Li4TaNb3O12 (space group R3) | HSE06 | formation enthalpy -2.69 eV atom⁻¹
lithium metagermanate (Li₂GeO₃) (space group C2/c) | HSE06 | calculated min. direct gap 6.65 eV | calculated E_g^SOC 6.47 eV [experiment: Li2GeO3 (Cmc21): optical gap 6.0 eV]